Simulation summary

At the r2SCAN meta-GGA level, SrYCuS3 [Cmcm] shows an ε(0) of 14. According to r2SCAN meta-GGA, antifluorite Mg₂C ((110) plane strained biaxially by +0.75%) has an ε(0) of 16. At the DFT (PBEsol) level, V₂CaO₆ [C2/m] ((001) plane strained biaxially by -1.5%) shows an ε(0) of 10. Measurements on unstrained V2CaO6 (C2/m) find a static permittivity of 10.2 (powder, microwave dielectric measurement). At the r2SCAN meta-GGA level, GaAgCl₃Br [P1] shows an ε(0) of 5. At the r2SCAN+D3(BJ)-ATM level, RbK2NaBr4 [P2/m] (+1.5% biaxial strain in the (001) plane) shows an ε(0) of 7. According to DFT (PBEsol), Ca₄Po₃Te [Pm3̄m] ((001) plane strained biaxially by +3.6%) has an ε(0) of 16. At the DFT (PBEsol) level, In₂Zn₃O₆ [R3m] (remark: doubtful) shows an ε(0) of 16. At the DFT (PBEsol) level, BaCdOSe [P63mc] (+0.75% biaxial strain in the (0001) plane) shows an ε(0) of 12. According to r2SCAN meta-GGA, GaInNa₂Se₄ [I4̄] has an ε(0) of 8. At the DFT (PBEsol) level, GaZn₂NaO₄ [I4̄2m] shows an ε(0) of 8. According to DFT (PBEsol), Al₂InSc₂N₅ [C2/m] has an ε(0) of 39. According to DFT (PBEsol), Pb₃Pt₄Ti₄Si [Amm2] (remark: doubtful) has an ε(0) of 28.